Q: What does PET-OMat-S (machine-learned potential) give for NbHfSi<sub>4</sub> (space group Amm2)?
A: The average volume per atom is 16 A^3/atom.

Q: What does DFT (PBEsol) give for Nb<sub>2</sub>C (space group P-3m1) (+1.6% biaxial strain parallel to (0001))?
A: The average volume per atom is 14 A^3/atom.

Q: What does DFT (PBE) give for α-WO<sub>3</sub> (space group P4/nmm)?
A: The average volume per atom is 14 A^3/atom.
Experiment gives it a volume of 13.83 Å³/atom (diffraction).

Q: What does DFT (PBEsol) give for GeSi3O8 (space group P3) (at 3 GPa)?
A: The average volume per atom is 15 A^3/atom.

Q: What does LAK give for WC-type NbN?
A: The average volume per atom is 11 A^3/atom.
In experiments on NbN (P-6m2), the volume is 10.44 Å³/atom (diffraction).

Q: What does SevenNet-0 (machine-learned potential) give for Al<sub>2</sub>NiCo (space group P4/mmm) (-2.4% biaxial strain parallel to (110))?
A: The average volume per atom is 12 A^3/atom.

Task: estimate the SevenNet-l3i5 (machine-learned potential) result for Ta<sub>2</sub>O<sub>5</sub> (space group Pmm2) (remark: doubtful).
Answer: average volume per atom 13 A^3/atom
Experiment gives Ta2O5 (Pmmm) a volume of 12.73 Å³/atom (diffraction).

Task: estimate the r2SCAN+rVV10 result for In<sub>2</sub>S<sub>3</sub> (space group R-3m).
Answer: average volume per atom 22 A^3/atom
Measurements on In2S3 (R-3c) find a volume of 21.83 Å³/atom (diffraction).

Task: estimate the MS2 result for cubic perovskite SnSrO<sub>3</sub>.
Answer: average volume per atom 13 A^3/atom
Experiment gives SnSrO3 (Pnma) a volume of 13.07 Å³/atom (diffraction).

Task: estimate the DFT (PBEsol) result for Co<sub>11</sub>Ti<sub>5</sub> (space group P4mm) (+0.8% biaxial strain parallel to (100)).
Answer: average volume per atom 12 A^3/atom

Q: What does SevenNet-0 (machine-learned potential) give for ordered MgGe<sub>0.5</sub>Si<sub>0.5</sub>N<sub>2</sub> (space group Pc) (at 5 GPa)?
A: The average volume per atom is 11 A^3/atom.

Q: What does optB88-vdW give for wurtzite InN (space group P6<sub>3</sub>mc)?
A: The average volume per atom is 16 A^3/atom.
Experimentally, it has a volume of 15.39 Å³/atom (diffraction).

Q: What does DFT (PBEsol) give for NbHfP<sub>2</sub> (space group P-6m2)?
A: The average volume per atom is 17 A^3/atom.

Q: What does DFT (PBEsol) give for ordered Cd<sub>0.8</sub>Zn<sub>0.2</sub>S<sub>0.6</sub>Se<sub>0.4</sub> (space group R3m) (+0.8% biaxial strain parallel to (0001))?
A: The average volume per atom is 25 A^3/atom.

Task: estimate the SevenNet-l3i5+D3(BJ) (machine-learned potential) result for SnZrSSe<sub>3</sub> (space group P3m1).
Answer: average volume per atom 25 A^3/atom

Task: estimate the SevenNet-l3i5 (machine-learned potential) result for Ru<sub>2</sub>P (space group P-62m).
Answer: average volume per atom 13 A^3/atom
When Ru2P (Pnma) is measured, the volume is 13.09 Å³/atom (diffraction).